DFT results

Compound; Symmetry; Theory; Result; measured
Ti2VAl; No. 225; r2SCAN; "L* 76; a* coordinate in CIELAB color space -1; b* value -4; CIELAB chroma C* 4"; -
CdTi(SO4)3; R3c; r2SCAN; "E above hull 0.0 meV/atom; E_coh 4.63 eV per atom; theoretical density 3.17 g/cm^3"; -
Fe12O13; No. 1; r²SCAN+U; net magnetic moment μ 0.00 μB/atom; -
sarcopside iron(II) phosphate; No. 14; r²SCAN+U; net magnetic moment μ 0.31 μB/atom; -
LaCo2B6; No. 71; r2SCAN; "La 5d partial density of states at the Fermi level per eV per La atom 0.15; La 4f partial density of states at the Fermi level per eV per La atom 0.078; Co 3d partial density of states at the Fermi level per eV per Co atom 0.76; B 2p partial density of states at the Fermi level per eV per B atom 0.14"; -
La5Sn3Cl; No. 193; r2SCAN; "main component Vzz of the EFG tensor at Sn 9.02 ×10²¹ V/m²; Sn-site field-gradient asymmetry parameter 0.12; main component Vzz of the EFG tensor at Cl -0.23 ×10²¹ V/m²; Cl-site field-gradient asymmetry parameter 0.00; Cl quadrupolar coupling constant CQ (absolute value) 0.460 MHz; position of the highest-frequency peak in the chlorine NQR spectrum 0.230 MHz"; -
CZTS; No. 31; r2SCAN; "effective hole mass parallel to a 0.41 m0; effective hole mass along the crystallographic c axis 1.8 m0; hole eff. mass (b direction) 2.4 m0"; -
CsNaNpBr6; No. 163; r²SCAN+U; magnetic polarization J 0.090 T; -
Li4Co3Ti3Sn2O16; No. 8; r²SCAN+U; magnetic polarization J 0.041 T; -
BaMnSe3; No. 15; r²SCAN+rVV10; "average Bader charge of Ba 1.50 e; average Bader charge of Mn 1.16 e; average Bader charge of Se -0.89 e"; -
Sr2Pa2O5Se2; No. 139; r2SCAN; "m*_DOS (electrons) 8.7 m0; 300 K effective density of conduction-band states NC 6.4e+20 cm^-3; gap to the next-higher conduction band 0.06 eV; effective mass of holes 1.1 m0; density of states effective mass of holes 3.5 m0; valence band effective density of states Nv at 300 K 1.7e+20 cm^-3"; -
CaAg2MgCl6; No. 146; HSE06; "calculated minimum direct band gap 4.44 eV; calculated SOC-corrected band gap 4.37 eV"; -
G-phase Ti6Ni16Ge7; -; r2SCAN; "ε″ (interband, 3 eV) 18; ε″ (interband, 5 eV) 7.3"; -
Ba2Sm2Fe4O11; No. 65; r²SCAN+U; cell volume per atom 12.6 Å3/atom; Ba2Sm2Fe4O11 (Pmna): volume 12.64 Å³/atom (diffraction)
Ca8Au3As2; No. 65; r2SCAN; heat of formation -0.89 eV per atom; -
Cs2ScInI6; No. 225; HSE06; "calculated minimum direct band gap 2.55 eV; calculated SOC-corrected band gap 2.49 eV; calculated lowest direct bandgap including spin-orbit interaction 2.49 eV"; -
KLi2MoF6; C2; r²SCAN+U; heat of formation -3.00 eV per atom; -
La2Ni4PdGa3; No. 115; r2SCAN; heat of formation -0.52 eV per atom; -
K3Mn2S4; C2/c; r²SCAN+rVV10; "3p orbital population per K atom (occupied states) 6.0; centroid of the occupied K 3p PDOS (EF = 0) -13.59 eV; 3d orbital population per Mn atom (occupied states) 5.3; centroid of the occupied Mn 3d PDOS (EF = 0) -2.72 eV; 3p orbital population per S atom (occupied states) 5.1; centroid of the occupied S 3p PDOS (EF = 0) -2.40 eV"; -
HfTaCr4; F-43m; r2SCAN; "unscreened free-carrier plasma energy ħω_p 4.48 eV; lowest bulk plasmon energy 10.20 eV; total solar absorptance of an opaque surface 38 %; luminous transmittance of a 10 nm thick film 9 %; average interband ε₂ between 800 and 2500 nm 28"; -
Li2Mn3PuS6; No. 12; r²SCAN shifted to the HSE06 gap; "static index of refraction (electronic only) 3.11; high-frequency dielectric constant ε∞ 9.67; refractive index n (λ = 589 nm) 2.78; optical anisotropy Δn in the long-wavelength limit 0.188; birefringence Δn at 589 nm 0.224; direct optical absorption onset E_onset at 1 μm⁻¹ 1.24 eV"; -
columbite-type manganese tantalate; -; r²SCAN+U; ⟨μ_spin(Mn)⟩ including induced moments 5 μB; -
Sr2IrIn3; No. 194; r2SCAN; "elastic stiffness constant C11 96.9 GPa; elastic stiffness constant C12 34.1 GPa; elastic stiffness constant C13 40.4 GPa; elastic stiffness constant C33 141 GPa; elastic stiffness constant C44 44.1 GPa"; -
Rb4Tb3NpS8; R-3m; r²SCAN+rVV10; "valence band effective density of states Nv at 300 K 1e+20 cm^-3; energy offset ΔE to the next same-spin valence band 0.00 eV; absolute energy difference between the majority- and minority-spin VBMs 1.74 eV"; -
ZrMo5; C2/m; r2SCAN; "average Bader volume of Zr 13.6 Å^3; average Bader volume of Mo 17.1 Å^3"; -
Zr5Bi2; No. 15; r2SCAN; "plasma frequency ωp 1.54 eV; vF,rms 1.60 ×10⁵ m/s; resistivity–mean free path product (ρλ) 36.5 ×10⁻¹⁶ Ω m²; smallest intraband plasma frequency 1.46 eV; largest intraband plasma frequency 1.65 eV; ρ0λ along the best axis 31.8 ×10⁻¹⁶ Ω m²"; -
KSn2(AsO4)3; No. 167; r2SCAN; "3p orbital population per K atom (occupied states) 6.0; DOS-weighted average of E − E_VBM over occupied K 3p states -10.64 eV; 5s orbital population per Sn atom (occupied states) 0.6; DOS-weighted average of E − E_VBM over occupied Sn 5s states -7.50 eV; 5p orbital population per Sn atom (occupied states) 0.9; DOS-weighted average of E − E_VBM over occupied Sn 5p states -4.86 eV"; -
ordered CaI0.5Br1.5; No. 164; r²SCAN+rVV10 shifted to the HSE06 gap; "direct optical absorption onset E_onset at 1 μm⁻¹ 5.58 eV; calculated offset of the absorption onset above the band gap 0.30 eV; direct optical absorption onset E_onset at 10 μm⁻¹ 5.89 eV; direct optical absorption coefficient α at λ = 589 nm 0.00 per μm; ideal PCE at 0.5 μm absorber thickness (direct transitions only) 0.0 %"; -
NbCoAl2; No. 123; r2SCAN; "main component Vzz of the EFG tensor at Nb 4.58 ×10²¹ V/m²; Nb-site field-gradient asymmetry parameter 0.00; Nb quadrupolar coupling constant CQ (absolute value) 35.4 MHz; position of the highest-frequency peak in the niobium NQR spectrum 5.91 MHz; main component Vzz of the EFG tensor at Co 2.83 ×10²¹ V/m²; Co-site field-gradient asymmetry parameter 0.00"; -
CuMnIrO6; P-1; r²SCAN+U; net magnetic moment μ 0.00 μB/atom; -
W2MoSe2S4; No. 156; HSE06; "calculated minimum direct band gap 1.58 eV; calculated SOC-corrected band gap 1.41 eV; calculated lowest direct bandgap including spin-orbit interaction 1.43 eV"; -
La4Cu2O; No. 139; r2SCAN; "2p orbital population per O atom (occupied states) 4.7; centroid of the occupied O 2p PDOS (EF = 0) -5.07 eV"; -